VSiF7 (P-3); r²SCAN+U+rVV10 (remark: the magnetic order is undecided); max. atomic moment: 1.54 μ_B; magnetisation μ0M: 0.18 T; energy by which FM order is favored over the best competing order: 0.0 meV per magnetic atom
Be3Mn2Hf (P6/mmm); r2SCAN; compression modulus: 115 GPa
RhV6Hf (P4/mmm); r2SCAN; volume: 14.6 Å³ per atom
Pb2Cd2Sr3 (Immm); r2SCAN; mass density: 6.30 g cm⁻³; decomposition energy (negative if stable): 31 meV/atom; cohesive energy: 2.43 eV per atom; density of states at the Fermi level: 0.38 per eV per atom
BeCo4Si8 (Cmmm); r2SCAN; theoretical band-gap energy: 0.00 eV
La2Yb2Te5 (P21/m); r²SCAN+rVV10 (remark: the magnetic order is undecided); magnetic moment per atom: 0.01 μ_B/atom
Pt3NiCoMo2 (C2/m); r2SCAN; mass density: 15.20 g cm⁻³; decomposition energy (negative if stable): 16 meV/atom; cohesive energy: 5.64 eV per atom; density of states at the Fermi level: 0.68 per eV per atom
(10-11) GaFe2Ti2C3 surface (P63/mmc), no spin; PBEsol; E_surf: 2.31 J/m²
CuLaSiTe4 (P32); r²SCAN+rVV10; mass density: 5.80 g cm⁻³; decomposition energy (negative if stable): 73 meV/atom; cohesive energy: 4.00 eV per atom
Ca5MgFe4C12O36 (P-1); r2SCAN; volume: 10.9 Å³ per atom
beta-manganese monoboride; r2SCAN; compression modulus: 271 GPa
Fe5Pt3 (I4/mmm), (100) surface; r2SCAN; workfunction: 4.41 eV
Pt3U2Si (P63/mmc); the learned potential PET-OMATPES, at its own relaxed structure and not DFT's; V0 (MLIP-relaxed structure): 18.18 Å³ per atom; MLIP formation energy (MLIP-relaxed structures): -0.878 eV per atom; energy relative to competing phases from a machine-learning potential at its own optimized geometries: 84 meV/atom
SrC3 (C2/m); r²SCAN+rVV10; ΔEf: -0.14 eV per atom
TiAl2O4 (Fd-3m); r²SCAN+U; compression modulus: 196 GPa
NbMg2N3 (Cc); r2SCAN; mass density: 4.82 g cm⁻³; decomposition energy (negative if stable): 17 meV/atom; cohesive energy: 5.26 eV per atom
HfGe2N4 (P4122); r2SCAN; volume: 11.1 Å³ per atom
YGe3N3 (P-31m); r2SCAN; volume: 16.2 Å³ per atom
VSc2Te5 (Pc); r²SCAN+rVV10; magnetic moment per atom: 0.00 μ_B/atom
V4Mn5Mg7O16 (P-4m2); r²SCAN+U; ΔEf: -2.46 eV per atom
PdNiMg5O8 (Immm); HSE06; volume: 9.7 Å³ per atom
TiNi3Na2O6 (C2/m); r2SCAN; volume: 9.7 Å³ per atom
(111) Rh2Si surface (Fm-3m); PBEsol; workfunction: 4.98 eV
ThSi2-type yttrium disilicide; r2SCAN; volume: 19.2 Å³ per atom [expt.: YSi2 (P6/mmm): volume = 17.53 Å³/atom (diffraction)]
Na3Cu4O8 (C2/m), double counting: following, bands: r2scan, kelvin: 600; r²SCAN+DMFT at 600 K, paramagnetic; DMFT Sommerfeld coefficient per mole of formula units: 36.4 mJ/(mol K²); largest equal-time local moment along one axis in DMFT: 0.83 μ_B
PdGaAl (R-3m), (0001) surface; r2SCAN; workfunction: 4.37 eV
Ga2Mg3N4 (C2/m); r2SCAN; mass density: 4.41 g cm⁻³; cohesive energy: 3.93 eV per atom
(013) scandium sesquitelluride surface (Fddd); r2SCAN; E_surf: 0.38 J/m²
ScSi2O6 (P3); r2SCAN (remark: the magnetic order is undecided); max. atomic moment: 0.57 μ_B; magnetisation μ0M: 0.05 T; energy by which FM order is favored over the best competing order: 0.0 meV per magnetic atom
zinc-blende Sn0.5Si0.5; r2SCAN; volume: 27.2 Å³ per atom
(112) GeNbO4 surface (I41md); r2SCAN; E_surf: 0.56 J/m²
Cs2IF (R-3m); HSE06; theoretical Eg^dir: 4.61 eV